DFT results

Within MACE-MPA-0+D3(BJ) (machine-learned potential), CaPb3Ga4O10 (P1) is found to have a volume of 13.6 Å³/atom. Al2LiNaSe4 (I-4) was studied in PET-OMAD-S+D3(BJ) (machine-learned potential) (remark: doubtful: it relaxed to a cell whose proportions differ from the given one's by over 8%), where its volume equals 23.2 Å³/atom. Within PET-MAD-S 1.6 (machine-learned potential), B2BaMgS6Sr (Cm) (+1% (100) biaxial strain) is found to have a volume of 22.2 Å³/atom. Within mBEEF, CdHgK2Sb2 (P-6m2) is found to have a volume of 35.1 Å³/atom. ordered Sn0.125Ge0.75Si0.125 (I-4) (+3% (001) biaxial strain) was studied in PBEsol, where its volume equals 24.6 Å³/atom. Within PET-MAD-S 1.6 (machine-learned potential), Mg4PbSeTe4 (I4/mmm) (at a pressure of 4 GPa) is found to have a volume of 25.1 Å³/atom. ordered SrSe0.25Te0.75 (Cmmm) was studied in HSE06, where its volume equals 35.8 Å³/atom. MnTi4Zr (P-1) was studied in r²SCAN+rVV10, where its volume equals 16.7 Å³/atom. Within WC, AsCuO4 (I-4) is found to have a volume of 12.9 Å³/atom. H5KNa2Zn (Immm) was studied in r²SCAN+D4, where its volume equals 12.7 Å³/atom. Within r2SCAN, As2B3GaSb2 (Cm) is found to have a volume of 18.0 Å³/atom. Within HSE06, ordered Zn0.25Mg0.75 (P-6m2) is found to have a volume of 20.8 Å³/atom. Ge3Sc2SeTe5 (R3m) was studied in r²SCAN+rVV10, where its volume equals 27.7 Å³/atom. Within AM05, Ca3Mg2Se6Sr (C2) is found to have a volume of 24.6 Å³/atom. Al2B4N5Sb (R3) was studied in LDA, where its volume equals 9.5 Å³/atom. CuMg2Ni (P4/mmm) was studied in rMS-RPBEl, where its volume equals 14.9 Å³/atom. Within HSE06, AgPt2Ti (I4/mmm) is found to have a volume of 15.4 Å³/atom. indium tantalate (InTaO4) (C2/m) was studied in MACE-MPA-0 (machine-learned potential), where its volume equals 14.8 Å³/atom. When InTaO4 (P2/c) is measured, the volume is 11.98 Å³/atom (diffraction). Lu2BiPO8 (C2) was studied in r²SCAN+rVV10, where its volume equals 11.7 Å³/atom. Within HSE06, AlNbV (Imma) is found to have a volume of 15.4 Å³/atom. Within r2SCAN, ZnSnSbP (Cc) is found to have a volume of 26.7 Å³/atom. Within vdW-DF-cx, Al2LaSi2 (P-3m1) is found to have a volume of 21.4 Å³/atom. Ti4CoPd (P4/mmm) was studied in MACE-MPA-0 (machine-learned potential), where its volume equals 15.2 Å³/atom. Al3La2Pt (R-3m) (at a pressure of 0.5 GPa) was studied in r²SCAN-L, where its volume equals 21.0 Å³/atom.